Calculated properties

formula & theory & remark & highest phonon wavenumber at q = 0 (without LO–TO splitting) [cm⁻¹] & observed \\
\hline
rock-salt lithium iodide & revPBE & without LO-TO splitting & 89 & LiI (Fm-3m): highest zone-centre phonon = 144 cm⁻¹ (film, far-infrared transmission) \\